DFT results

formula, space group, functional, result, experiment
6H-Ba3ZnSb2O9, -, HSEsol, V/N 13.9 Å³/atom, volume = 14.29 Å³/atom (diffraction)
trippkeite (CuAs2O4), -, BEEF-vdW, isotropic shear modulus 11.5 GPa; polycrystalline Young's modulus E 28.1 GPa; isotropic transverse contraction ratio 0.216; single-crystal elastic constant C11 15.1 GPa; single-crystal elastic constant C12 7.3 GPa; single-crystal elastic constant C13 7.4 GPa, -
omega-WB2, -, B3LYP, V/N 9.3 Å³/atom, volume = 8.91 Å³/atom (diffraction)
layered perovskite Sr2RuO4, I4/mmm, revTPSS, length of lattice vector a 3.869 Å; c-axis length 12.759 Å, "a = 3.87, c = 12.74 Å (K2NiF4 type)"